Simulation summary

Calculations on NiPd3Ag (space group C2/c) with BLYP yield a magnetic moment of 0.30 μB per atom.
Calculations on Mn4NbTi (space group F-43m, no. 216) with r²SCAN (remark: doubtful) yield a magnetic moment of 0.90 μB per atom.
With r²SCAN, we obtain for Al2ZnCr (space group I-4m2, no. 119) (constrained to the WZnAl2 lattice) a magnetic moment of 0.62 μB per atom.
With DFT-LDA, we obtain for Mg2MnI6 (space group C2/m) (on the lattice of Mg2CaI6) a magnetic moment of 0.56 μB per atom.
With PBEsol+SOC, we obtain for CeNaS2 (space group R-3m, no. 166) a magnetic moment of 0.24 μB per atom.
Calculations on CuFeC5N6O (space group I4mm, no. 107) with r²SCAN+rVV10 yield a magnetic moment of 0.07 μB per atom.
Calculations on Pd3V (space group R-3m, no. 166) with GGA-PBEsol yield a magnetic moment of 0.30 μB per atom.
With DFT-LDA, we obtain for ReTiS3Se (space group P3m1, no. 156) a magnetic moment of 0.00 μB per atom.
With TASK, we obtain for SnCrO2 (space group P63/mmc, no. 194) (under biaxial strain of +1.5% in the (11-20) plane, other dimensions fixed) a magnetic moment of 0.75 μB per atom.
With HSE, we obtain for BeHgMnSe3 (space group Imm2) (remark: not the ground state) a magnetic moment of 0.83 μB per atom.
Calculations on Co2MnMg (space group P4/mmm, no. 123) with HSE (remark: doubtful: it relaxed to a cell whose proportions differ from the given one's by over 8%) yield a magnetic moment of 1.92 μB per atom.
Calculations on VRb2Cl3F (space group Immm, no. 71) (ε_[001] = +0.8%, uniaxial) with r²SCAN+D3(BJ) (remark: not the ground state) yield a magnetic moment of 0.43 μB per atom.
Calculations on NiCo4 (space group Immm, no. 71) with LDA+SOC yield a magnetic moment of 1.39 μB per atom.
With HSE, we obtain for Pt8Co (space group I4/mmm, no. 139) (at 10 GPa) a magnetic moment of 0.53 μB per atom.
Calculations on FeVF6 (space group R-3, no. 148) (biaxial ε∥ = -1%, (0001) plane) with HSE yield a magnetic moment of 0.38 μB per atom.
Calculations on SrRuO3 (space group I4/mcm) (+1% biaxial strain in the (110) plane) with TASK yield a magnetic moment of 0.43 μB per atom. When unstrained SrRuO3 (Pnma) is measured, the saturation moment per atom is 0.32 μB.
With HSE, we obtain for VCdO3 (space group Cmcm, no. 63) a magnetic moment of 0.20 μB per atom. Experiment gives VCdO3 (Pnma) a net moment of 0.2 μB/atom (roughly, at 2 K, by SQUID magnetometry, on a polycrystal).
Calculations on Hf2TaVS4Se4 (space group C2/m) with rVV10 yield a magnetic moment of 0.16 μB per atom.
With r²SCAN, we obtain for Mo2V2SSe7 (space group P3m1, no. 156) a magnetic moment of 0.16 μB per atom.
With GGA-PBEsol, we obtain for Fe2MnSi (space group Fm-3m, no. 225) (under +2.4% shear between [110] and [001]) a magnetic moment of 0.75 μB per atom. In the lab, unstrained Fe2MnSi (Fm-3m) shows a saturation moment per atom of 0.55 μB (polycrystal, 3 K, vibrating sample magnetometry).
Calculations on Mn6Ga2SnSi3 (space group Cmmm) with HSE (remark: doubtful: it relaxed to a cell whose proportions differ from the given one's by over 8%) yield a magnetic moment of 2.03 μB per atom.
With r²SCAN+rVV10, we obtain for Al2Co3V (space group P4/mmm, no. 123) a magnetic moment of 0.38 μB per atom.
With r²SCAN, we obtain for manganese aluminium boride MAB phase (ε_[100] = +2%, uniaxial) a magnetic moment of 0.19 μB per atom.
Calculations on vanadium(IV) selenide (space group R-3m, no. 166) with HSE06+D3(BJ) yield a magnetic moment of 0.37 μB per atom.
With DFT-LDA, we obtain for TiPtTe3S (space group P3m1, no. 156) (constrained to the PtPdTe3S lattice) a magnetic moment of 0.05 μB per atom.
Calculations on IrMnYGe2 (space group F222, no. 22) with GGA-PBEsol yield a magnetic moment of 0.55 μB per atom.
Calculations on FePdCu2 (space group P4mm) (-1% uniaxial strain along [100]) with MGGAC yield a magnetic moment of 0.83 μB per atom.
Calculations on CuMgF4 (space group P21/c, no. 14) with AM05+SOC yield a magnetic moment of 0.17 μB per atom.
Calculations on YbLu3Co8 (space group P-4m2) with HISS yield a magnetic moment of 0.88 μB per atom.
Calculations on CoCaF6 (space group R-3m, no. 166) (constrained to the BaCoF6 lattice) with WC yield a magnetic moment of 0.12 μB per atom.
Calculations on manganese fluorotitanate (space group Fm-3m, no. 225) (ε = +2% along [111], all other strain components zero) with MS-B86bl yield a magnetic moment of 0.62 μB per atom.
With r²SCAN, we obtain for HgMn3Te4 (space group P1, no. 1) (ε = +3% along [010], all other strain components zero) a magnetic moment of 0.00 μB per atom.